Calculated properties

Formula & Space group & Case & Theory & Computed bandgap energy [eV] & experiment \\
\hline
CsAuTe$_{2}$Se(001) slab & No. 15 & 11.4 Å film & HSE06 & 1.67 & - \\
Co$_{8}$Au(001) slab & No. 139 & 5.3 Å film & HSE06 & 0.00 & - \\
Sn$_{4}$Hg$_{2}$Se$_{3}$Te$_{3}$ & No. 6 & - & PBE0-1/3 & 1.74 & - \\
MgZn$_{2}$Se$_{2}$Te(010) slab & No. 8 & 6.2 Å film & r2SCAN & 2.55 & - \\
TaCo$_{6}$Ge$_{6}$(10$\bar{1}$1) slab & No. 191 & 3.7 Å film & HSE06 & 0.00 & - \\
V$_{3}$C(010) slab & No. 62 & 9.8 Å film & HISS & 0.00 & - \\
MgZn$_{4}$Cd$_{3}$S$_{2}$Se$_{2}$Te$_{4}$ & No. 1 & - & MN15 & 3.01 & - \\
AgZn2GaS4 & I-42m & - & HSE06 & 2.66 & - \\
CaCo$_{4}$Sn$_{6}$(001) slab & No. 121 & 4.6 Å film & PBEsol+DMFT & 0.00 & - \\
Ba$_{3}$Zn$_{2}$Pb$_{4}$ & No. 12 & - & HSE06 & 0.00 & - \\
Ag$_{5}$In$_{2}$Sn$_{2}$(010) slab & No. 2 & 10.1 Å film & optPBE-vdW & 0.00 & - \\
SrGeF$_{6}$ & No. 225 & - & HSE06 & 8.68 & - \\
KAgO$_{2}$ & No. 63 & - & WC & 1.03 & - \\
CoPt$_{2}$(10$\bar{1}$0) slab & No. 189 & 18.9 Å film & HSE06 & 0.00 & - \\
Ta$_{8}$CuAuGa$_{2}$ & No. 89 & - & PBEsol & 0.00 & - \\
SrCaNI & No. 166 & - & PBEsol & 2.07 & - \\
RbO$_{2}$F$_{2}$(100) slab & No. 12 & 6.7 Å film & HSEsol & 0.00 & - \\
CaRu$_{2}$C$_{2}$(100) slab & No. 139 & 7.5 Å film & HSE06 & 0.00 & - \\
InAl$_{4}$P$_{4}$As(11$\bar{2}$0) slab & No. 160 & 5.9 Å film & HSE06 & 1.12 & - \\
Nb2C & - & (010) film, about 8 Å thick, with V for the outermost Nb & HISS & 0.00 & - \\
Ba2Nb2O7 & C2/m & (110) surface, 6.2 Å film & PBEsol & 4.02 & - \\
CdCl$_{2}$ & No. 166 & isolated sheet, 2 layers & HSE06@PBE & 5.09 & bulk CdCl2 (R-3m): band gap 6.4 eV (single crystal, near-normal-incidence reflectance) \\
Zr$_{2}$Al$_{3}$ & - & (110)-oriented slab, about 9 Å thick ({210} on the underlying cubic axes) & HSE06 & 0.00 & - \\
Sn2GeSiO8 & Imm2 & (010) surface, 9.7 Å film & HSEsol & 2.73 & - \\
GeO$_{2}$ & No. 12 & - & HISS & 5.52 & GeO2 (rutile, P42/mnm): band gap 4.68 eV \\
Sr$_{2}$AgZn & No. 6 & - & HSE06 & 0.00 & - \\
Y$_{6}$RuSb$_{2}$(10$\bar{1}$0) slab & No. 189 & 14.1 Å film & r2SCAN & 0.00 & - \\
Na3AsS4 & Pmn21 & - & PBEsol & 2.16 & - \\
Ti2ZnAl3 & Cmmm & (100) surface, 7.7 Å film & HSE06 & 0.00 & - \\
SrAg4Zn & P-6m2 & - & r2SCAN & 0.00 & - \\
Au$_{4}$ZnHgGe$_{2}$S$_{8}$ & No. 6 & - & CAM-B3LYP & 4.34 & - \\
LiSrBi(100) slab & No. 129 & 9.6 Å film & HSE06 & 0.74 & - \\